Computed values

HSE12s gives ordered Ga0.25Al0.75P0.25Sb0.75 (R3m, no. 160) (remark: doubtful) a calculated minimum vertical band gap of 0.238 eV.
DFT-HSE06 predicts that Sr4As2O (I4mm, no. 107) has a calculated minimum vertical band gap of 1.891 eV.
Experimentally, SnI2 (layered 2H-PbI2 type (1T) monolayer, P-3m1) has a band gap of 2.94 eV (monolayer, film, scanning tunnelling spectroscopy). DFT-HSE06 predicts that the tin iodide SnI2 (P3m1, no. 156) has a calculated minimum vertical band gap of 2.328 eV.
DFT (LDA) predicts that CO2 (P42/mnm, no. 136) (pressure: 4 GPa) has a calculated minimum vertical band gap of 7.131 eV.
DFT-HSE06 gives ScNaSSe (R3m, no. 160) (cell parameters taken from ScAgSSe) a calculated minimum vertical band gap of 3.381 eV.
HSE06+D3(BJ) gives 3R-MoS2 (R3m) a calculated minimum vertical band gap of 2.195 eV.
GW (G₀W₀@PBE) predicts that the gallium aluminum antimonide GaAl2Sb3 (C2221, no. 20) has a calculated minimum vertical band gap of 1.409 eV.
DFT-HSE06 predicts that Na2MgGeSe4 (I-4, no. 82) (pressure: 1 GPa) has a calculated minimum vertical band gap of 3.021 eV.
DFT (LDA) predicts that MgAs2O6 (P-31m, no. 162) (uniaxial strain ε = -0.8% along [11-20]) has a calculated minimum vertical band gap of 3.669 eV.
DD-RSH-CAM gives InC3O6H3 (R3m, no. 160) a calculated minimum vertical band gap of 6.798 eV.
revM11 gives half-Heusler HfPdSn (F-43m) (+2.4% biaxial strain in the (111) plane) a calculated minimum vertical band gap of 5.629 eV.
DFT-PBEsol predicts that ordered Hf0.5Ti0.5GeC2 (P3m1, no. 156) (cell parameters taken from HfTiSi2C4) has a calculated minimum vertical band gap of 1.121 eV.
DFT (LDA) gives CaClI (C2/m) (at 2 GPa) a calculated minimum vertical band gap of 3.817 eV.
As measured, unstrained CdS (greenockite, P63mc) has a band gap of 2.4 eV. B3PW91 predicts that wurtzite CdS (P63mc) (+1.5% biaxial strain in the (11-20) plane, other dimensions held) has a calculated minimum vertical band gap of 2.194 eV.
DFT-PBEsol gives GaAl2BN4 (I-42m, no. 121) (-1% equibiaxial strain in (001)) a calculated minimum vertical band gap of 3.041 eV.
mBJ predicts that ordered Sc0.25Ga0.25Al0.5N (Pm, no. 6) (pressure: 4 GPa) has a calculated minimum vertical band gap of 4.459 eV.